LaNiC2 (Amm2): calculated and measured properties

### Debye temperature
| source | value | notes |
|---|---|---|
| HSE | 498 K | calculated |
| BLYP | 436 K | calculated |
| PET-OMAD-S (machine-learned potential) | 490.4 K | calculated |
| PBE+D3 | 480 K | calculated |
| MS2 | 490 K | calculated |
| PBE0 | 500 K | calculated |
| HSEsol | 511 K | calculated |
| GGA-PBE | 466 K | calculated |
| r²SCAN | 485.6 K | calculated |
| optB88-vdW | 465 K | calculated |
| GGA-PBEsol | 486 K | calculated |
| r2SCANh | 496 K | calculated |
| DFT-LDA | 495 K | calculated |
| AM05 | 485 K | calculated |
| expt. | 445 K | orthorhombic Amm2, calorimetric, low-temperature specific heat |
| expt. | 450 K | orthorhombic Amm2, ceramic, calorimetric, specific heat |

### Superconducting temperature
| source | value | notes |
|---|---|---|
| r2SCAN, by Allen and Dynes formula | 12 K | calculated |
| r²SCAN | 10 K | calculated |
| r2SCAN, by McMillan's formula | 11 K | calculated |
| expt. | 2.7 K | roughly, by heat capacity and magnetisation, on a single crystal |
| expt. | 2.75 K | CeNiC2 type |

### Band gap
| source | value | notes |
|---|---|---|
| vdW-DF-C09 | 0.00 eV | calculated |
| optB86b-vdW | 0.00 eV | calculated |
| r²SCAN | 0.00 eV | calculated |
| SG4 | 0.00 eV | calculated |
| HSE | 0.00 eV | calculated |
| WC | 0.00 eV | calculated |
| r2SCAN+rVV10 | 0.00 eV | calculated |
| DFT-LDA | 0.00 eV | calculated |
| PBEsol+DMFT | 0.00 eV | calculated |
| GGA-PBEsol | 0.00 eV | calculated |
| GGA-PBE | 0.00 eV | calculated |
| vdW-DF-cx | 0.00 eV | calculated |
| optB88-vdW | 0.00 eV | calculated |
| revTPSS | 0.00 eV | calculated |
| expt. | 0 eV | CeNiC2 type, a metal, no gap |